With HSE06@PBE, we obtain for CsGaS₂-mC16 ((001)-plane biaxial strain: +2.4%, cell clamped out of plane) a calculated energy gap of 3.92 eV.
With PBE+D3(BJ), we obtain for zirconium tetrachloride (P2/c, no. 13) (-3% [010] uniaxial strain) a longest Zr bond length in the first coordination shell of 2.667 Å and a mean transverse strain ε_trans of 0.711 %.
Calculations on Ba₂AgSb (Fm3̄m, no. 225) (sheared by +1.12% between the [110] and [001] axes) with PET-OMat-S (machine-learned potential) yield a frequency of the lowest Γ-point optical mode (negative values denote imaginary frequencies) of 53.32 cm-1.
As measured, CuAlO2 (delafossite 3R, R-3m) has a highest zone-centre phonon of 773 cm⁻¹ (powder, 300 K, Raman spectroscopy). With SevenNet-0 (machine-learned potential), we obtain for CuAlO2 (I-42d) (remark: without LO-TO splitting) an ω_max(Γ) of 734 cm-1.
With PET-MAD-S 1.6 (machine-learned potential), we obtain for Sn₃C₂Ge (P3m1, no. 156) a stiffness matrix element C44 of 40.30 GPa.
Calculations on yttrium chloride (P6₃/m, no. 176) (-1.6% [0001] uniaxial strain) with DFT-r2SCAN yield an E(ε) − E(0) of 0.241 meV/atom and a σ (uniaxial, tension positive) of -0.408 GPa.
With DFT-r2SCAN, we obtain for Co₃Pd₂Ni₂ (R3m, no. 160) an electronic DOS in a window of about ±0.2 eV centered on the Fermi energy of 0.920 states/eV per atom, a spin polarization P close to the Fermi level of -67.18 % and a largest atomic spin magnetic moment of 2.077 μ_B.
With DFT-PBEsol, we obtain for AlPO4 (I-4) an average electron effective mass of 0.56 mₑ.
Calculations on MnFeNi₂ (P4/mmm, no. 123) with RPBE yield a magnetic moment of 0.00 μB per atom.
With PET-OMAD-S (machine-learned potential), we obtain for Li₄WO₄ (I4/m, no. 87) (remark: without LO-TO splitting) an ω_max(Γ) of 824 cm-1.
With DFT (LDA), we obtain for MoVS₄ (P6̄m2, no. 187) (1.5 GPa) an electronic DOS in a window of about ±0.2 eV centered on the Fermi energy of 0.498 states/eV per atom and a largest atomic spin magnetic moment of 0.000 μ_B.
With DFT-PBEsol, we obtain for HgZn₇S₆Te₂ (P3m1, no. 156) a unit cell dimension a of 3.955 Å, a unit-cell parameter c of 26.07 Å, a crystallographic density D_x of 5.200 g cm⁻³ and a ⟨d_NN⟩ of 2.368 Å.
With GFN1-xTB (tight binding), we obtain for Al₃P₂As (Pmm2, no. 25) (sheared by +3.6% between the [001] and [100] axes) (remark: without LO-TO splitting) an ω_max(Γ) of 417 cm-1.
With DFT-PBEsol, we obtain for monoclinic lithium metaborate (remark: without LO-TO splitting) an ω_max(Γ) of 1461 cm-1.
With vdW-DF-cx, we obtain for PtNiSi (F4̄3m, no. 216) an atomic volume of 14.5 Å³ per atom.
Calculations on In₂GaAl₃N₆ (P3m1, no. 156) (2.5 GPa) with DFT-PBE (remark: without LO-TO splitting) yield an ω_max(Γ) of 801 cm-1.
With DFT-PBE, we obtain for Pb2AlTaO6 (P4/mmm) a unit cell dimension a of 3.986 Å, a unit-cell parameter c of 7.907 Å, a crystallographic density D_x of 9.492 g cm⁻³, a ⟨d_NN⟩ of 2.107 Å, a minimum first-shell coordination distance d_min of Pb of 2.625 Å and a longest Pb bond length in the first coordination shell of 3.002 Å.
With PET-MAD-S 1.6 (machine-learned potential), we obtain for Nb₃CN₂ (P3̄m1, no. 164) a G_Hill of 85.76 GPa, a Young's modulus (Voigt–Reuss–Hill average) of 230.2 GPa, a stiffness matrix element C11 of 355.1 GPa, a stiffness matrix element C12 of 161.4 GPa, a stiffness matrix element C13 of 210.7 GPa and a stiffness matrix element C33 of 313.1 GPa.
With DFT-PBEsol, we obtain for MgCd2S3 (P3m1) a ΔE_f of -0.88 eV atom⁻¹.
With DFT-PBEsol, we obtain for Mg₂AsI (P3m1, no. 156) (biaxial ε_∥ = -1.5%, (101̄0) plane) an E(ε) − E(0) of 3.786 meV/atom and a mean in-plane stress σ_∥ (positive = tensile) of -1.475 GPa.
Calculations on Rb₂Ca₂AsSb (P4mm, no. 99) with DFT-PBEsol yield a unit cell dimension a of 5.214 Å, a unit-cell parameter c of 8.157 Å, a crystallographic density D_x of 3.354 g cm⁻³, a ⟨d_NN⟩ of 3.199 Å, a minimum first-shell coordination distance d_min of Ca of 2.962 Å and a longest Ca bond length in the first coordination shell of 3.120 Å.
Calculations on rutile nickel fluoride (biaxial ε_∥ = +0.8%, (001) plane) with MACE-MPA-0 (machine-learned potential) (remark: without LO-TO splitting) yield an ω_max(Γ) of 463 cm-1.
Calculations on Zr₄NbO₁₀ (Immm, no. 71) with DFT-PBEsol yield an atomic volume of 10.7 Å³ per atom.
With PET-OMat-S (machine-learned potential), we obtain for In₃NP₂ (Pm, no. 6) an atomic volume of 22.5 Å³ per atom.